DFT results

We ran GGA-PBEsol on tetragonal Ag1 In1 Te2 (100) (P-42_1m, tetragonal) (7.3-Å-thick slab) and found that its VBM depth below vacuum is 5.00 eV.
When a Vac_{Ga}⁰ center (site 4 of 5) in trigonal Al1 Ga5 P3 Sb3 (P3m1, trigonal) (supercell size: 36 atoms) is calculated with GGA-PBE, the mean outward NN displacement Δr around the defect is 0.054 angstrom and the displacement d_max of the most displaced host atom is 0.133 angstrom.
We ran GGA-PBEsol on tetragonal N1 Ru1 Ta1 (100) (P4/nmm, tetragonal) (7.6-Å-thick slab) and found that its electronic density of states near the Fermi level (within about 0.2 eV) is 0.504 states/eV per atom.
When tetragonal Mo1 O12 W3 (P4, tetragonal) is calculated with GGA-PBEsol, the lattice parameter a is 5.240 angstrom and the unit-cell parameter c is 7.882 angstrom.
When a 2D sheet of monoclinic Au1 I4 Tl1 (P2_1/c, monoclinic) (number of layers: 2) is calculated with LDA, the conduction band minimum below the vacuum level is 5.61 eV.
We ran GGA-PBE on cubic Al1 Ga3 P4 (P-43m, cubic) and found that its ω_max(Γ) of the simulation cell is 417.4 cm-1 and its excess enthalpy over a mechanical mixture of F-43m GaP and F-43m AlP is 2.360 meV/atom.
When orthorhombic Li3 Pt3 Sn1 Zn1 (Pmm2, orthorhombic) is calculated with PET-OMat-S (machine-learned potential), the volume is 15.3 Å³ per atom.
When orthorhombic LaTaO4 is calculated with r²SCAN, the computed widest DOS gap near the Fermi level EF is 3.602 eV and the computed HOMO-LUMO gap is 3.602 eV.
When YI3 (R-3) is calculated with LDA, the formation enthalpy is -1.81 eV/atom. Measurements on YI3 (R-3) find a formation enthalpy of -598 kJ/mol (298 K).
When beta-GaS (P6_3/mmc, hexagonal) is calculated with r²SCAN+D3(BJ), the volume is 21.6 Å³ per atom. Measurements on it find a volume of 21.57 Å³/atom (diffraction).
When trigonal C1 N2 Ti3 (10-10) (P-3m1, trigonal) (7.9-Å-thick slab) is calculated with MACE-MPA-0 (machine-learned potential), the surface energy γ is 3.18 J/m2.
When cubic Li3 Pb1 (Fm-3m, cubic) is calculated with GGA-PBEsol, the electronic density of states near the Fermi level (within about 0.4 eV) is 0.333 states/eV per atom.
We ran SCAN on hexagonal-diamond Ge (11-20) (P6_3/mmc, hexagonal) (slab thickness 16.2 Å, H-passivated) and found that its VBM depth below vacuum is 4.39 eV.
When a Vac_{I}⁰ center (next to 3 Mg) in a sheet of Ca1 I6 Mg2 (supercell size: 27 atoms) is calculated with HSE, the VBM depth below vacuum is 4.23 eV.
We ran GGA-PBEsol on Heusler TiCo2Sn (110) (Fm-3m, cubic) (4.2-Å-thick slab) and found that its electron work function is 4.18 eV.
We ran PBE+D3 on rhombohedral Al2 As1 P1 (11-20) (R3m, rhombohedral) (6.0-Å-thick slab) (remark: doubtful: it includes the strain energy of another functional's geometry) and found that its surface energy γ is 1.01 J/m2.
When trigonal In2 P1 Sb1 (11-20) (P3m1, trigonal) (8.9-Å-thick slab) is calculated with r²SCAN, the VBM depth below vacuum is 5.16 eV.
We ran GFN1-xTB (tight binding) on a Sb_{Si} center (3-fold site) in rhombohedral C1 Ge1 Si2 (R3m, rhombohedral) (doped with 25% antimony) and found that its electronic density of states near the Fermi level (within about 0.4 eV) is 0.188 states/eV per atom.
When a 2D sheet of monoclinic S1 Se3 Sn2 (Pm, monoclinic) (number of layers: 2) is calculated with PBE+D2 (remark: doubtful), the VBM depth below vacuum is 6.09 eV.
When orthorhombic Cd1 S1 (Imm2, orthorhombic) ((110) biaxial strain, ε∥ = -1%) is calculated with GGA-PBEsol, the lattice parameter a is 4.083 angstrom, the b lattice parameter is 4.145 angstrom and the unit-cell parameter c is 5.775 angstrom.
We ran optB88-vdW on a Br_{S} center in a sheet of Mo1 S2 (1 out of 24) (remark: doubtful) and found that its electron work function is 4.49 eV.
We ran GGA-PBEsol on monoclinic Bi1 Li2 S4 Sc1 (C2/m, monoclinic) and found that its volume is 19.1 Å³ per atom.
We ran HSE on monoclinic Mo1 Se4 Te4 W3 (Pm, monoclinic) and found that its computed HOMO-LUMO gap is 0.073 eV.
We ran HSE on a (100) film of LaZnSbO (about 8 Å thick (on the ordered crystal's own axes)) and found that its conduction band minimum below the vacuum level is 2.08 eV.
We ran LAK on h-BN-type MgO (11-20) (5.2-Å-thick slab) and found that its VBM depth below vacuum is 5.70 eV. Measurements on MgO (Fm-3m) find an ionisation energy of 6.7 eV (MIES).
When Ti substituting for Sb (6-fold site) in a sheet of Bi2Sb2S3Te3 (1 in 4) is calculated with WC (remark: doubtful), the net magnetic moment of the simulation cell (spin only) is 0.994 Bohr magnetons.
When H8AsPF2 (Cm) is calculated with r²SCAN+D3(BJ)-ATM, the me* is 0.61 m₀.
We ran rev-vdW-DF2 on a neutral Se vacancy in PtSSe (C2/m) (36-atom cell) and found that its electronic density of states near the Fermi level (within about 0.4 eV) is 0.238 states/eV per atom.
We ran LDA on monoclinic Ge4 Si2 Ta3 (001) (C2, monoclinic) (6.7-Å-thick slab) (remark: doubtful: it includes the strain energy of another functional's geometry) and found that its surface energy γ is 2.44 J/m2.
When tetragonal K1 Li2 Na1 Se2 (P4mm, tetragonal) is calculated with GGA-PBE, the lattice parameter a is 4.370 angstrom and the unit-cell parameter c is 7.224 angstrom.
When the (110) surface of fluorite-type Al2Cu (Fm-3m) (4.0 Å film) is calculated with PBEsol+D3(BJ), the electron work function is 4.39 eV.
When rhombohedral Cd3 Se1 Te3 Zn1 (R3m, rhombohedral) is calculated with MS2 (remark: doubtful: it includes the strain energy of another functional's geometry), the excess enthalpy over a mechanical mixture of P-43m Cd3ZnSe4 and P-43m Cd3ZnTe4 is 11.02 meV/atom.